Calculated properties

[GFN1-xTB (tight binding)] zinc-blende GaP (F-43m): average volume per atom = 23 Å^3/atom; vs measured: volume 20.24 Å³/atom (diffraction)
[DFT-r2SCAN] PtCu (P-6m2): average Fermi velocity = 7.885 10⁵ m/s, isotropically averaged Drude plasma energy = 7.098 eV, ħω_p,ab = 7.887 eV, ħω_p,c = 5.172 eV, orientation-averaged ρλ product = 8.160 10⁻¹⁶ Ω m², ab-plane ρ × λ = 6.792 10⁻¹⁶ Ω m²
[DFT (LDA)] YGaN₂ (P3m1) (remark: doubtful): harmonic average of the effective mass of holes over crystal directions = 5.937 m_e
[HSE06@PBE] MgZn₃Te₄ (I4̄2m): theoretical energy band gap = 2.3 eV; vs measured: MgZn3Te4 (alloy, F-43m): band gap 2.4 eV (UV-vis-NIR transmittance)